Computed values

formula & symmetry & system & observed & method & remark & result \\
\hline
Hf$_{4}$N$_{2}$AsTe & P$\bar{6}$m2 & - & - & SevenNet-l3i5 (machine-learned potential) & - & mean atomic volume 16 Å^3/atom \\
B7NP6 & I-4m2 & -1.2% uniaxial strain along [001] & - & HSE & - & calculated energy gap 1.2 eV \\
Sc2Rh3In2 & R-3m & - & - & MACE-MPA-0 (machine-learned potential) & - & elastic modulus C$_{44}$ 42.35 GPa; polycrystalline Poisson's ratio ν (Hill average) 0.314; polycrystalline longitudinal sound velocity 4.654 km/s; polycrystalline shear wave velocity 2.422 km/s; θ$_{D}$ from elastic constants 304.8 K \\
vanadium(V) sulfide (V$_{2}$S$_{5}$) & C2/c & - & - & PET-OMat-S (machine-learned potential) & - & compression modulus 63 GPa \\
TiNiGa & P$\bar{6}$2m & under biaxial strain of +1% in the (10$\bar{1}$0) plane & - & TASK & - & D(E) averaged from about 0.2 eV below to about 0.2 eV above E$_{F}$ 0.528 states/eV per atom \\
ZrTi$_{5}$C$_{6}$ & P4/mmm & - & - & GGA-PBEsol & - & a-axis lattice constant 3.095 Å; unit-cell parameter c 13.06 Å; theoretical density 5.343 g cm⁻³; mean nearest-neighbour distance 2.131 Å \\
Ca$_{2}$Cu$_{2}$SiGe & P$\bar{6}$m2 & - & - & r²SCAN & - & lowest ω$_{opt}$(Γ) (< 0 if imaginary) 79.96 1/cm \\
Ga$_{4}$N$_{2}$PAs & I$\bar{4}$2m & - & - & r2SCAN+SOC & - & E$_{f}$ -0.3 eV atom⁻¹ \\
ordered AlSe$_{0.5}$S$_{0.5}$ & R3m & at the lattice parameters of Ga$_{2}$SeS & - & DD-RSH-CAM & - & calculated minimum direct band gap 3.335 eV \\
Li$_{2}$ZnF$_{4}$ & I4/mmm & - & - & GGA-PBEsol & - & mean atomic volume 12 Å^3/atom \\
TiSi & Cmcm & - & - & r²SCAN & without LO-TO splitting & highest phonon wavenumber at q = 0 (without LO–TO splitting) 461 1/cm \\
Sr$_{3}$CdS$_{4}$ & Pm$\bar{3}$m & - & - & r²SCAN & - & E$_{f}$ -2.0 eV atom⁻¹ \\
ordered Ni$_{2}$Ge$_{0.5}$Si$_{0.5}$ & P4mm & - & - & GGA-PBEsol & - & mean atomic volume 12 Å^3/atom \\
La$_{2}$RuAlO$_{6}$ & R$\bar{3}$ & - & - & GGA-PBEsol & - & mean atomic volume 11 Å^3/atom \\
ordered Mg$_{0.2}$Zn$_{0.8}$O & I4/mmm & - & - & r2SCAN+D3(BJ) & doubtful: it includes the strain energy of another functional's geometry & E$_{f}$ -1.9 eV atom⁻¹ \\
ScAlCO & P63mc & +1.6% uniaxial strain along [1-100] & - & HSE & - & calculated minimum direct band gap 3.382 eV \\
tetragonal rutile tin(IV) oxide & - & - & band gap 3.5 eV (rutile) & QSGW & - & calculated energy gap 3.9 eV \\
Ta$_{2}$W$_{2}$O$_{11}$ & R$\bar{3}$m & - & - & r2SCAN+D3(BJ) & - & electron effective mass m* 0.71 mₑ \\
K3SH & Pm-3m & - & - & r²SCAN & without LO-TO splitting & highest phonon wavenumber at q = 0 (without LO–TO splitting) 855 1/cm \\
Cd$_{2}$HgZn$_{3}$O$_{6}$ & P3m1 & at the lattice parameters of Mg$_{2}$HgZn$_{3}$O$_{6}$ & - & MACE-MPA-0 (machine-learned potential) & - & lowest ω$_{opt}$(Γ) (< 0 if imaginary) -41.22 1/cm \\
Hf3NbGa2N2 & P3m1 & - & - & r2SCAN+SOC & - & D(E) averaged from about 0.2 eV below to about 0.2 eV above E$_{F}$ 0.418 states/eV per atom \\
NbAl$_{7}$ & P2/m & - & - & PET-OMAD-S (machine-learned potential) & without LO-TO splitting & highest phonon wavenumber at q = 0 (without LO–TO splitting) 346 1/cm \\
Cu$_{3}$Ir$_{4}$Si$_{2}$ & P$\bar{3}$m1 & - & - & MACE-MPA-0 (machine-learned potential) & - & E$_{f}$ -0.3 eV atom⁻¹ \\
strontium dioxide (SrO$_{2}$) & Cmcm & +0.75% [001] uniaxial strain & unstrained SrO2 (I4/mmm): volume 13.76 Å³/atom (diffraction) & r2SCAN+D3(BJ) & - & mean atomic volume 17 Å^3/atom \\
LiCdInSe$_{3}$ & P1 & - & - & PET-OMAD-S (machine-learned potential) & - & mean atomic volume 27 Å^3/atom \\
SrCaAuP & F$\bar{4}$3m & - & - & GGA-PBEsol & doubtful & relative permittivity ε$_{r}$ (electronic contribution, averaged over directions) 27.38; direction-averaged lattice contribution to the thermal conductivity at 300 K 1.178 W m-1 K-1; orientation-averaged phonon thermal conductivity at 300 K for isotopically pure material 1.182 W m-1 K-1; n$_{∞}$ (orientational average) 5.232 \\
TlBiS2 & R-3m & at 1 GPa & TlBiS2 (R-3m) at ambient pressure: band gap 0.4 eV & GGA-PBEsol & doubtful: the gap is so narrow that the bands may be crossed or inverted & calculated energy gap 0.1 eV \\
Sb$_{4}$Se$_{4}$TeS & P2/m & under biaxial strain of -1% in the (001) plane & - & HISS & - & calculated minimum direct band gap 0.555 eV \\
Pt$_{4}$Pd$_{3}$Si & I4/mmm & - & - & HSEsol & - & calculated energy gap 0.0 eV \\
CuGaCl4 & I-4 & - & CuGaCl4 (P-42c): volume 24.90 Å³/atom (288 K, diffraction) & LDA & doubtful: it relaxed to a cell whose proportions differ from the given one's by over 8% & mean atomic volume 22 Å^3/atom \\
NaCaP & P-62m & - & - & r²SCAN & - & direction-averaged hole mass m$_{h}$ (harmonic mean) 0.533 mₑ \\
ScAgS$_{2}$ & P3m1 & - & - & r²SCAN & - & total (electronic + ionic) dielectric constant 17 \\